First-principles data

crystal; symmetry; system; method; result; experimental value
trigonal Mo2 Se3 Te5 W2; #156; +1% uniaxial strain along [0001]; rev-vdW-DF2; "directionally averaged hole effective mass (harmonic mean) 0.777 m0; strain energy 0.243 meV/atom; axial stress under uniaxial loading (tensile positive) 0.424 GPa"; -
orthorhombic silica; #70; +0.5% biaxial strain in the (001) plane; DFT (r2SCAN); me* 0.52 m0; SiO2 (amorphous): electron mass = 0.5 m_e (film, tunnelling effective mass, thermally grown thin oxide, Fowler-Nordheim tunnelling)
tetragonal Cu1 In1 Pt2; #123; -; DFT (PBEsol); "length of lattice vector a 4.008 Å; lattice constant c 3.779 Å; ρ_calc 15.55 g/cm3; average nearest-neighbor distance 2.754 Å"; -
NiFe; R-3m; -; DFT (PBEsol); total magnetic moment per atom 1.6 Bohr magnetons per atom; Fe0.5Ni0.5 (alloy, Fm-3m): saturation moment per atom = 1.65 μB (magnetisation)